Computed values

According to DFT (r2SCAN), orthorhombic Rh1 Zn2 [Fddd, orthorhombic] has an E_f of -0.38 eV/atom.
At the DFT (r2SCAN) level, β-TiCu4 shows a volume per atom of 12.3 Å³ per atom.
At the r²SCAN+D4 level, triclinic CH3SeCl3 [P-1, triclinic] shows a volume per atom of 18.0 Å³ per atom.
At the r²SCAN+rVV10 level, tetragonal Rb1 Te2 V2 [P4/mmm, tetragonal] shows a mass density of 5.38 g/cm^3, an atomization energy per atom of 3.74 eV/atom and a DOS(E_F) of 0.639 per eV per atom.
At the r²SCAN+U+rVV10 level, cubic F3 Rb1 V1 [Pm-3m, cubic] shows a mass density of 4.44 g/cm^3 and an E_compound − E_competing phases of -29 meV/atom.
At the r²SCAN+U level, rhombohedral Mn2 O9 Rb2 Se2 [R3m, rhombohedral] shows a maximum on-site magnetic moment of 2.60 μ_B, a saturation magnetisation μ_0M_s of 0.00 T and a magnetic energy difference ΔE = E_other − E_FM (lowest-energy other order) of -62 meV per magnetic atom.
At the DFT (r2SCAN) level, SrCa2WO6 [Pc] shows a volume per atom of 13.4 Å³ per atom.
According to DFT (r2SCAN), cubic Fe7 N2 Rh1 [Fm-3m, cubic] has a mass density of 7.82 g/cm^3, an E_compound − E_competing phases of 32 meV/atom, an atomization energy per atom of 4.86 eV/atom and a DOS(E_F) of 0.56 per eV per atom.
According to PBE+U, Mn5O8(OH)2 [Cm] has a mass density of 4.54 g/cm^3.
According to r²SCAN+U, monoclinic Co3 O9 Sr4 [Cm, monoclinic] has a magnetization M of 0.00 μ_B/atom.
At the DFT (r2SCAN) level, cubic Nb6 Sb1 Te1 [Pm-3, cubic] shows a shear elastic modulus of 92 GPa and an E-modulus of 237 GPa.
According to DFT (r2SCAN), trigonal Li1 Nd1 O2 [P3m1, trigonal] (remark: 4f moments left out) has a magnetization M of 0.00 μ_B/atom.
According to DFT (r2SCAN), ZrSnCl6 [P-31c] has a magnetization M of 0.00 μ_B/atom.
At the DFT (r2SCAN) level, rhombohedral Cd2 Co3 O8 [R-3m, rhombohedral] shows a mass density of 6.20 g/cm^3 and an atomization energy per atom of 4.17 eV/atom.
At the DFT (r2SCAN) level, hexagonal Al1 Ca3 Na3 P4 [P6_3mc, hexagonal] shows a volume per atom of 23.2 Å³ per atom. In experiments on it, the volume is 23.24 Å³/atom (200 K, diffraction).
At the r²SCAN+U level, hexagonal Mn4 O9 Ra3 [P-6m2, hexagonal] shows an E_f of -2.33 eV/atom.
At the DFT (r2SCAN) level, orthorhombic B1 H5 Mg1 [I2_12_12_1, orthorhombic] shows a magnetization M of 0.00 μ_B/atom.
At the DFT-PBE level, hexagonal B1 Cl1 Na4 O3 [P-6m2, hexagonal] shows a computed energy band gap of 1.97 eV.
According to r²SCAN with independent particles and HSE06's gap, orthorhombic B2 Cs1 O6 Ta1 [Amm2, orthorhombic] (gap: HSE06, wavelength: 589, thickness: 500) has a high-frequency dielectric constant ε_∞ in the independent-particle approximation of 3.12.
According to DFT (r2SCAN), tetragonal H2 Pt1 Rb2 [I4/mmm, tetragonal] has a volume per atom of 23.2 Å³ per atom.
According to hybrid DFT (HSE06), rhombohedral O3 Pb2 [R-3c, rhombohedral] has a computed energy band gap of 2.75 eV.
According to r²SCAN+U fit to orders, Monte Carlo, FeP2O6 [C2/c] has a Néel temperature T_N from a fit to the energies of magnetic orderings of 11 K.
At the r²SCAN+U level, RbMgFeF6 [Ima2] shows a maximum on-site magnetic moment of 4.07 μ_B, a saturation magnetisation μ_0M_s of 0.00 T and a magnetic energy difference ΔE = E_other − E_FM (lowest-energy other order) of -32 meV per magnetic atom.
At the DFT (r2SCAN) level, Ta4Al3 [P6/mmm] shows an incompressibility of 183 GPa.
At the hybrid DFT (HSE06) level, monoclinic Br1 F1 Hg4 O2 [C2, monoclinic] shows a computed minimum vertical gap between the valence and conduction bands of 2.85 eV.
At the DFT (r2SCAN) level, cubic K1 O3 Tc1 [Pm-3m, cubic] shows a volume per atom of 11.7 Å³ per atom.
According to r²SCAN+U, KFeIr2O8 [P2/c] has a volume per atom of 12.6 Å³ per atom.
According to DFT-PBE, HfTa4Ge3B [Cmcm] has a mass density of 13.24 g/cm^3, an atomization energy per atom of 6.81 eV/atom and a DOS(E_F) of 0.41 per eV per atom.
At the r²SCAN+U level, Rb3CoO3Br [P-1] shows an E_f of -1.51 eV/atom.
According to r²SCAN+rVV10, monoclinic Cu1 F1 Fe1 H2 O3 [Cc, monoclinic] has a mass density of 4.66 g/cm^3, an E_compound − E_competing phases of 5 meV/atom and an atomization energy per atom of 4.30 eV/atom.
At the hybrid DFT (HSE06) level, orthorhombic Al1 Hf1 N1 O2 [Pnma, orthorhombic] shows a magnetization M of 0.00 μ_B/atom.
According to DFT (r2SCAN), τ-boride Zr2Ni21B6 has a magnetization M of 0.00 μ_B/atom.